According to PBEsol, CaMgCd4 (space group F-43m) has a mean atomic volume of 23 A^3/atom.
At the G0W0 with spin-orbit coupling level, inverse perovskite LiSrH3 (space group Pm-3m) shows a calculated bandgap energy of 3.9 eV.
According to PBE, NbCrP (space group Pnma, no. 62) has a mean atomic volume of 14 A^3/atom.
According to r2SCAN, SrTh2N2H4 (space group I4/mmm, no. 139) has a mean atomic volume of 16 A^3/atom.
According to HSE06, CsRb2LuF6 (space group Fm-3m, no. 225) has a calculated minimum direct band gap of 7.13 eV.
According to r2SCAN, BaNb2Si3O12 (space group P2_13, no. 198) has a mean atomic volume of 15 A^3/atom.
At the r2SCAN level, CsClO2 (space group Cmcm, no. 63) shows a total magnetic moment per atom of 0.0 μB per atom.
According to r2SCAN, Co3AlO6 (space group C2/m) has a high-frequency dielectric constant of 6.36, a lowest optical phonon frequency ω_opt(Γ) of 254 cm^-1, a frequency of the highest optical mode at the Γ point (LO–TO splitting included) of 712 cm^-1 and an average polar-mode frequency ⟨ω⟩ of 453 cm^-1.
At the HSE06 level, TiS3 (space group P21/m) shows a calculated bandgap energy of 1.1 eV. Measurements on it find a band gap of 1.07 eV (optical absorption).
At the r2SCAN+rVV10 level, MgBe2Cl6 (space group P2_1/c, no. 14) shows a frequency of the lowest-lying optical mode of 4 cm^-1, a frequency of the highest optical mode at the Γ point (LO–TO splitting included) of 698 cm^-1, a total width of the hyperbolic bands of 238 cm^-1 and a frequency of the softest polar mode of 217 cm^-1.
According to GW (G₀W₀@r2SCAN), chalcopyrite-type LiPN2 has a calculated bandgap energy of 5.9 eV.
At the r2SCAN level, CsRb(N3)2 (space group P4/mcc, no. 124) shows a total magnetic moment per atom of 0.0 μB per atom.
At the vdW-DF3-opt2 level, PbGe3Se4 (space group P-6m2, no. 187) shows a formation enthalpy of -0.3 eV atom⁻¹.
At the r2SCAN+rVV10 level, Bi2Ga3Te6 (space group P-3m1, no. 164) shows a total magnetic moment per atom of 0.0 μB per atom.
At the r2SCAN level, Sr2PtAs (space group Fm-3m) shows a width of the transparency window above the lowest plasmon of 0.00 eV, an energy width of the hyperbolic regime of 0.00 eV, a C* (CIE L*C*h) of 14, a CIE L* of 67, a CIE a* of -11 and a CIELAB yellow-blue coordinate b* of -8.
At the r2SCAN level, VMo2P (space group I-42m) shows a D_calc of 8.15 g cm⁻³, a formation energy with respect to competing phases of 40 meV per atom, a crystal binding energy relative to isolated atoms of 5.30 eV atom⁻¹ and an electronic density of states at the Fermi level N(E_F) of 0.56 per eV per atom.